DFT results

Crystal	Space group	System	Functional	Remark	Result	observed
cubic perovskite STO	-	-	PET-MAD-S 1.6 (machine-learned potential)	-	VRH shear modulus G 115.0 GPa; Hill Young's modulus EH 283.4 GPa; C11 332.4 GPa; C12 98.22 GPa; C44 113.6 GPa; Poisson's ratio νH in the Hill approximation 0.232	shear modulus 116.78 GPa (perovskite, cubic, 298 K, Hill average of single-crystal constants, ultrasonic pulse), Young's modulus 267 GPa, C11 311.6 GPa (cubic perovskite, single crystal, 295 K, resonant ultrasound spectroscopy), C12 104 GPa (cubic perovskite, resonant ultrasound spectroscopy), C44 125 GPa (cubic perovskite, resonant ultrasound spectroscopy), Poisson's ratio 0.23
CuTa2	P4/mmm, tetragonal	-	PET-OMat-S (machine-learned potential)	-	VRH shear modulus G 37.21 GPa; Hill Young's modulus EH 103.8 GPa; C11 209.9 GPa; C12 153.8 GPa; C13 136.6 GPa; C33 209.7 GPa	-
Hf2Ru3Si3V	Amm2, orthorhombic	-	SevenNet-0 (machine-learned potential)	-	VRH shear modulus G 45.91 GPa; Hill Young's modulus EH 127.9 GPa	-
w-indium nitride	-	-	PBE	doubtful	VRH shear modulus G 51.57 GPa; Hill Young's modulus EH 135.5 GPa; C11 197.2 GPa; C12 94.18 GPa; C13 75.78 GPa; C33 204.7 GPa	C12 104 GPa (wurtzite, 300 K); InN (P63mc): C11 225 GPa (film, grazing-incidence inelastic x-ray scattering), C13 108 GPa (film, grazing-incidence inelastic x-ray scattering), C33 265 GPa (film, grazing-incidence inelastic x-ray scattering)
ordered CdS0.5Te0.5	R3m, rhombohedral	-	Stillinger-Weber (force field)	-	VRH shear modulus G 26.17 GPa; Hill Young's modulus EH 66.59 GPa; C11 81.96 GPa; C12 30.46 GPa; C13 29.95 GPa; C33 94.60 GPa	-
CoCuIn	P3m1	-	MACE-MPA-0 (machine-learned potential)	-	VRH shear modulus G 25.84 GPa; Hill Young's modulus EH 72.25 GPa; C11 202.2 GPa; C12 90.20 GPa; C13 75.03 GPa; C33 181.2 GPa	-
CHf4N3	C2/m, monoclinic	C2/m order with 46% unlike pairs	PET-OMAD-S (machine-learned potential)	-	VRH shear modulus G 167.1 GPa; Hill Young's modulus EH 412.4 GPa; Poisson's ratio νH in the Hill approximation 0.234; isotropic aggregate VP 5.913 km/s; transverse elastic wave velocity in the polycrystal 3.485 km/s; Debye temperature derived from elastic moduli 508.1 K	-
Bi2Ni3Sn2	Cm, monoclinic	-	MACE-MPA-0 (machine-learned potential)	-	VRH shear modulus G 32.78 GPa; Hill Young's modulus EH 86.38 GPa; Poisson's ratio νH in the Hill approximation 0.317; isotropic aggregate VP 3.516 km/s; transverse elastic wave velocity in the polycrystal 1.819 km/s; Debye temperature derived from elastic moduli 223.7 K	-
Ga2InP3	P3m1, trigonal	on the lattice of InGa2As3	LDA	-	VRH shear modulus G 40.70 GPa; Hill Young's modulus EH 94.24 GPa; C11 102.8 GPa; C12 18.80 GPa; C13 13.37 GPa	-
ordered Hg0.5Zn0.5Te	R3m, rhombohedral	-	PBE+D3(BJ)	doubtful	VRH shear modulus G 15.89 GPa; Hill Young's modulus EH 42.60 GPa; C11 67.18 GPa; C12 33.35 GPa; C13 29.78 GPa; C33 79.99 GPa	-
ordered AlP0.625As0.375	Pm, monoclinic	-	GFN1-xTB (tight binding)	-	VRH shear modulus G 34.24 GPa; Hill Young's modulus EH 88.13 GPa	-
ScSi3	Pm-3m, cubic	on the lattice of ScGa3	PBE	-	VRH shear modulus G 25.49 GPa; Hill Young's modulus EH 66.37 GPa; C11 79.77 GPa; C12 43.89 GPa; C44 32.25 GPa; Poisson's ratio νH in the Hill approximation 0.302	-
PSbSnZn	I212121, orthorhombic	-	MACE-MPA-0+D3(BJ) (machine-learned potential)	-	VRH shear modulus G 19.68 GPa; Hill Young's modulus EH 53.45 GPa; Poisson's ratio νH in the Hill approximation 0.358; isotropic aggregate VP 4.091 km/s; transverse elastic wave velocity in the polycrystal 1.925 km/s; Debye temperature derived from elastic moduli 216.8 K	-
CIn2O	P-6m2, hexagonal	-	MACE-MPA-0 (machine-learned potential)	-	VRH shear modulus G 31.08 GPa; Hill Young's modulus EH 84.19 GPa; C11 130.2 GPa; C12 94.55 GPa; C13 68.14 GPa; C33 146.2 GPa	-
SnSi5N8	Pm	-	PET-OMat-S+D3(BJ) (machine-learned potential)	-	VRH shear modulus G 85.34 GPa; Hill Young's modulus EH 219.2 GPa; Poisson's ratio νH in the Hill approximation 0.284; empirical Vickers hardness estimate 12.89 GPa; isotropic aggregate VP 8.519 km/s; transverse elastic wave velocity in the polycrystal 4.678 km/s	-
Os4GeSi3	R3	-	SevenNet-l3i5 (machine-learned potential)	-	VRH shear modulus G 59.12 GPa; Hill Young's modulus EH 158.2 GPa; C11 271.1 GPa; C12 118.0 GPa; C13 104.9 GPa; C33 267.3 GPa	-
LuGaSn	Imma	-	PET-OMAD-S (machine-learned potential)	-	VRH shear modulus G 21.01 GPa; Hill Young's modulus EH 57.06 GPa	-
F5OPb2	C2/m, monoclinic	-	SevenNet-0 (machine-learned potential)	-	VRH shear modulus G 15.69 GPa; Hill Young's modulus EH 41.16 GPa; Poisson's ratio νH in the Hill approximation 0.311; isotropic aggregate VP 2.989 km/s; transverse elastic wave velocity in the polycrystal 1.564 km/s; Debye temperature derived from elastic moduli 202.6 K	-
Ge2HfNb	R-3m, rhombohedral	-	PET-OMat-S (machine-learned potential)	-	VRH shear modulus G 38.08 GPa; Hill Young's modulus EH 104.2 GPa; C11 182.2 GPa; C12 82.88 GPa; C13 124.7 GPa; C33 168.1 GPa	-
Sc3AlN4	Pm	on the lattice of In3AlN4	r²SCAN	-	VRH shear modulus G 60.70 GPa; Hill Young's modulus EH 156.6 GPa; Poisson's ratio νH in the Hill approximation 0.290; isotropic aggregate VP 8.015 km/s; transverse elastic wave velocity in the polycrystal 4.359 km/s	-
antimony(III) telluride (Sb2Te3)	R-3m, rhombohedral	-	SevenNet-l3i5+D3(BJ) (machine-learned potential)	-	VRH shear modulus G 16.89 GPa; Hill Young's modulus EH 44.36 GPa; C11 64.68 GPa; C12 25.58 GPa; C13 31.88 GPa; C33 49.77 GPa	shear modulus 18 GPa (polycrystal, 300 K, resonant ultrasound), Young's modulus 45 GPa (polycrystal, 300 K, resonant ultrasound)
AsB2In2P3	Pm, monoclinic	-	PET-OMat-S (machine-learned potential)	-	VRH shear modulus G 26.90 GPa; Hill Young's modulus EH 70.69 GPa; Poisson's ratio νH in the Hill approximation 0.314; empirical Vickers hardness estimate 4.063 GPa; isotropic aggregate VP 4.603 km/s; transverse elastic wave velocity in the polycrystal 2.398 km/s	-
AlAsGa2Sb2	P3m1, trigonal	-	SevenNet-l3i5 (machine-learned potential)	-	VRH shear modulus G 20.08 GPa; Hill Young's modulus EH 52.00 GPa; C11 68.20 GPa; C12 27.25 GPa; C13 27.22 GPa; C33 81.43 GPa	-
strontium hydride (SrH2)	P42/mnm, tetragonal	-	PET-MAD-S 1.6 (machine-learned potential)	-	VRH shear modulus G 13.84 GPa; Hill Young's modulus EH 35.72 GPa; C11 30.95 GPa; C12 27.13 GPa; C13 17.44 GPa; C33 80.33 GPa	-
face-centered cubic aluminum	-	-	EAM (force field)	-	VRH shear modulus G 32.24 GPa; Hill Young's modulus EH 85.38 GPa; E − E(P63/mmc) -11.93 meV/atom; Poisson's ratio νH in the Hill approximation 0.324; isotropic aggregate VP 6.734 km/s; transverse elastic wave velocity in the polycrystal 3.434 km/s	shear modulus 27 GPa (291 K), Young's modulus 70 GPa (fcc), Poisson's ratio 0.33 (>99.5% pure), longitudinal speed of sound 6.4 km/s (plate (bulk) velocity), transverse speed of sound 3.04 km/s (polycrystal, 295 K)
ScGaO3	C2/m	-	MACE-MPA-0 (machine-learned potential)	-	VRH shear modulus G 68.01 GPa; Hill Young's modulus EH 177.0 GPa; Poisson's ratio νH in the Hill approximation 0.301; isotropic aggregate VP 7.329 km/s; transverse elastic wave velocity in the polycrystal 3.908 km/s; Debye temperature derived from elastic moduli 565.7 K	-
InGaAsBi	Pmm2	-	PBEsol	-	VRH shear modulus G 20.20 GPa; Hill Young's modulus EH 53.09 GPa; Poisson's ratio νH in the Hill approximation 0.314; isotropic aggregate VP 3.379 km/s; transverse elastic wave velocity in the polycrystal 1.760 km/s; Debye temperature derived from elastic moduli 189.1 K	-
ordered AlAs0.6Sb0.4	C2, monoclinic	-	PET-OMAD-S+D3(BJ) (machine-learned potential)	-	VRH shear modulus G 33.24 GPa; Hill Young's modulus EH 85.08 GPa	-
LiAgCl2	P4/mmm	-	PET-OMat-S (machine-learned potential)	-	VRH shear modulus G 11.29 GPa; Hill Young's modulus EH 30.59 GPa; C11 51.10 GPa; C12 25.43 GPa; C13 28.23 GPa; C33 50.14 GPa	-
O6Sr4Zr	R-3c, rhombohedral	-	SevenNet-l3i5 (machine-learned potential)	-	VRH shear modulus G 44.08 GPa; Hill Young's modulus EH 112.8 GPa; C11 127.8 GPa; C12 60.83 GPa; C13 47.15 GPa; C33 211.8 GPa	-
AlGaSe3	C2/m, monoclinic	-	PET-OMat-S (machine-learned potential)	-	VRH shear modulus G 29.42 GPa; Hill Young's modulus EH 74.85 GPa; Poisson's ratio νH in the Hill approximation 0.272; isotropic aggregate VP 4.421 km/s; transverse elastic wave velocity in the polycrystal 2.474 km/s; Debye temperature derived from elastic moduli 288.1 K	-
pyrophanite (manganese titanate)	-	-	SevenNet-0 (machine-learned potential)	-	VRH shear modulus G 49.22 GPa; Hill Young's modulus EH 132.9 GPa; C11 247.6 GPa; C12 132.5 GPa; C13 96.37 GPa; C33 200.4 GPa	-